According to PET-OMat-S (machine-learned potential), a trigonal ordered InAs0.5Sb0.5(11-20) slab [No. 156] (6.8 Å film) has a surface formation energy of 0.3 J/m^2.

According to PET-OMAD-S+D3(BJ) (machine-learned potential), monoclinic YCl3 [No. 12] has a cell volume per atom of 28 Å^3/atom. Experiment gives it a volume of 31.05 Å³/atom (diffraction).